Within PBEsol, Ag2F3Rb [Immm] (remark: without LO-TO splitting) is found to have a highest Γ-point phonon frequency of 299 cm^-1.

Within r2SCAN, open-framework Si (Si24) [Cmcm] (+1% biaxial strain in the (010) plane) (remark: without LO-TO splitting) is found to have a highest Γ-point phonon frequency of 526 cm^-1. In the lab, unstrained Si (Fd-3m) shows a highest zone-centre phonon of 521 cm⁻¹ (at room temperature, by Raman spectroscopy).